PET-OMAD-S (machine-learned potential) gives Al3NPAs in P3m1, no. 156 a C44 of 36.22 GPa, a νH of 0.323, a HV (empirical estimate) of 5.491 GPa, a polycrystalline longitudinal elastic wave velocity vl of 6.623 km/s, a polycrystalline shear wave velocity of 3.386 km/s and a θD^el of 434.8 K.

MACE-MPA-0 (machine-learned potential) gives CuGaO2 in R3m, no. 160 (+2.25% [11-20] uniaxial strain) an energy relative to the unstrained structure of 1.878 meV per atom and a uniaxial stress (tension positive) of 2.182 GPa.

In experiments on Sr2BN2I (P21/m), the volume is 23.97 Å³/atom (diffraction). PET-OMAD-S (machine-learned potential) predicts that Sr2BN2I in R-3m, no. 166 has a V/N of 22.7 Å^3/atom.

GGA-PBEsol gives a 2D sheet of TiBr2 (+2.4% uniaxial strain along the shortest lattice vector) an electron affinity χ of 4.10 eV.

PET-OMat-S (machine-learned potential) gives Hf3SiO8 in Immm (-1.5% biaxial strain in the (100) plane) an energy relative to the unstrained structure of 6.214 meV per atom and a mean in-plane stress (negative in compression) of -5.889 GPa.

GGA-PBEsol predicts that SnGeSi2O8 in Pm (-2% biaxial strain in the (001) plane) has a V/N of 9.1 Å^3/atom.

MACE-MPA-0 (machine-learned potential) predicts that Sr2ScNbO6 in P4/mmm, no. 123 has a G_VRH of 84.19 GPa, a Hill-averaged Young's modulus of 212.1 GPa, a C11 of 305.9 GPa, a C12 of 74.43 GPa, a C13 of 74.52 GPa and a C33 of 268.2 GPa.

GGA-PBEsol gives InCu3O2 in R-3m, no. 166 ((0001) plane strained biaxially by +3.6%) a perpendicular strain ε⊥ along the (0001) normal of -4.807 %.